| Compound | Space group | Case | Method | Remark | Result | experimental value |
|---|---|---|---|---|---|---|
| C4 Mo1 Ta2 W1 | Amm2, orthorhombic | +3% biaxial strain in the (010) plane | r²SCAN | - | length of lattice vector a 3.061 Å; cell length b 5.647 Å; unit-cell parameter c 10.62 Å; mass per unit volume 12.47 g/cm^3; average nearest-neighbour interatomic distance 2.226 Å; d_min(C–first shell) 2.215 Å | - |
| cotunnite-type ZrO2 | Pnma | - | GGA-PBEsol | - | volume per atom 9.9 Å³ per atom | ZrO2 (P21/c): volume 11.72 Å³/atom (diffraction) |
| Ca1 Mg1 P4 Ti2 | P4/mmm, tetragonal | - | WC | doubtful: it includes the strain energy of another functional's geometry | E_f -0.78 eV/atom | - |
| Al3 Ru2 Ti3 | Pmm2, orthorhombic | +0.8% uniaxial strain along [100] | GGA-PBE | - | net magnetization 0.08 μB per atom | - |
| F18 Mn1 Na6 V2 | P1, triclinic | - | r²SCAN | - | max. atomic spin moment m_s 2.840 Bohr magnetons | - |
| t-hafnia | - | +1.5% biaxial strain in the (001) plane | GGA-PBE | - | length of lattice vector a 3.642 Å; unit-cell parameter c 5.200 Å; mass per unit volume 10.13 g/cm^3; average nearest-neighbour interatomic distance 2.078 Å; d_min(O–first shell) 2.078 Å; longest O–neighbour distance in the first coordination sphere 2.078 Å | unstrained HfO2 (phase not stated): density 10.108 g/cm³ (X-ray diffraction) |
| wurtzite gallium(III) nitride | - | - | GGA-PBE | - | minimum optical phonon frequency ω_min at the Γ point (imaginary modes negative) 137.5 cm-1; average high-frequency dielectric constant 6.013 | electronic permittivity 5.4 (wurtzite) |
| Ag1 Al1 Cu1 Pt1 | Pmmm, orthorhombic | +2% biaxial strain in the (001) plane | SCAN | - | calculated electronic band gap 0.00 eV | - |
| tetragonal BaTiO3 | P4mm | - | B3PW91 | - | calculated min. direct gap 3.878 eV | smallest direct gap 3.05 eV (298 K, optical absorption) |
| Mo1 Te4 W1 | - | isolated sheet, +0.8% biaxial strain in its plane | r²SCAN | doubtful: the k-points may have missed a band edge, or a crossing of bands | conduction band minimum below the vacuum level 3.95 eV | - |
| In2 N1 P1 | P-4m2, tetragonal | - | GGA-PBEsol | - | minimum optical phonon frequency ω_min at the Γ point (imaginary modes negative) 85.27 cm-1 | - |
| Mn2 Ti1 | P6₃/mmc, hexagonal | -1% biaxial strain in the (0001) plane | GGA-PBEsol | - | electronic DOS in a window of about ±0.4 eV centered on the Fermi energy 1.298 states/eV per atom | - |
| Mg1 Se2 Zn1 | P6₃mc, hexagonal | - | GGA-PBE | - | length of lattice vector a 4.148 Å; unit-cell parameter c 13.56 Å; mass per unit volume 4.070 g/cm^3; average nearest-neighbour interatomic distance 2.512 Å; d_min(Zn–first shell) 2.485 Å; longest Zn–neighbour distance in the first coordination sphere 2.525 Å | - |
| Cu1 N2 Rb1 Ti1 | P-4m2, tetragonal | +1.5% uniaxial strain along [001], other dimensions held | GGA-PBEsol | - | total energy per atom referenced to zero strain 1.082 meV atom⁻¹ | - |
| Hg6 Se1 Te6 Zn1 | R3m, rhombohedral | - | optB88-vdW | - | E_f -0.21 eV/atom | - |
| Mo1 P3 Ta1 W1 | R3, rhombohedral | - | GGA-PBE | - | E_f -0.69 eV/atom | - |
| Ge1 Si2 Sn1 | R3m, rhombohedral | -1.2% biaxial strain in the (0001) plane | MACE-MPA-0 (machine-learned potential) | - | volume per atom 24.0 Å³ per atom | - |
| As1 In3 P1 Sb1 | Imm2, orthorhombic | +1.5% biaxial strain in the (001) plane, other dimensions held | GGA-PBE | - | total energy per atom referenced to zero strain 3.603 meV atom⁻¹; mean in-plane stress (negative in compression) 1.500 GPa | - |
| Se4 Sn1 Zr1 | Cmmm, orthorhombic | - | LDA | - | volume per atom 26.1 Å³ per atom | - |
| Bi2 S1 Te2 | R3m, rhombohedral | at 3 GPa | SevenNet-l3i5+D3(BJ) (machine-learned potential) | - | volume per atom 28.6 Å³ per atom | Bi2 S1 Te2 (R-3m) at ambient pressure: volume 32.29 Å³/atom (diffraction) |
| Nb5 S4 | I4/m, tetragonal | - | PET-OMat-S (machine-learned potential) | - | minimum optical phonon frequency ω_min at the Γ point (imaginary modes negative) 134.3 cm-1 | - |
| Al1 In1 O3 | R-3, rhombohedral | - | WC | - | E_f -2.32 eV/atom | - |
| hafnium trichloride | P-31m, trigonal | - | rev-vdW-DF2 | - | E_f -1.81 eV/atom | HfCl3 (phase not stated): formation enthalpy -2.11 eV/atom (298 K) |
| Mo3 S8 W1 | Pmm2, orthorhombic | - | GW (G0W0@PBE) | - | calculated min. direct gap 1.868 eV | - |
| Ge1 O2 Sn1 | P4/nmm, tetragonal | +1.6% biaxial strain in the (001) plane, other dimensions held | rev-vdW-DF2 | - | average nearest-neighbour interatomic distance 2.181 Å; d_min(O–first shell) 2.128 Å; longest O–neighbour distance in the first coordination sphere 2.235 Å | - |
| Al1 B4 N5 | R3m, rhombohedral | -1% biaxial strain in the (10-10) plane | GGA-PBEsol | - | CBM effective mass 0.48 m_e | - |
| Hf1 N8 Si5 | I-4, tetragonal | - | GFN1-xTB (tight binding) | - | CBM effective mass 4.35 m_e | - |
| Pt2Mo-type VNi2 | Immm | +1.5% uniaxial strain along [100] | GGA-PBEsol | - | electronic DOS in a window of about ±0.2 eV centered on the Fermi energy 0.878 states/eV per atom; average electron speed at the Fermi level 3.351 10⁵ m/s; total energy per atom referenced to zero strain 1.455 meV atom⁻¹; uniaxial stress σ (positive in tension) 2.611 GPa | - |
| Al4 Au1 Pd1 | Cccm, orthorhombic | - | PET-OMat-S (machine-learned potential) | without LO-TO splitting | top zone-centre optical mode 294 cm-1 | - |
| TiSi | Cmmm | -0.5% biaxial strain in the (010) plane | optB86b-vdW | without LO-TO splitting | top zone-centre optical mode 363 cm-1 | - |
| NiSi2 | Fm-3m | +1.2% uniaxial strain along [001] | GFN1-xTB (tight binding) | - | minimum optical phonon frequency ω_min at the Γ point (imaginary modes negative) 167.9 cm-1 | - |
| MnTe | R-3m | - | PET-OMat-S (machine-learned potential) | - | volume per atom 23.9 Å³ per atom | MnTe (P63/mmc): volume 25.20 Å³/atom (diffraction) |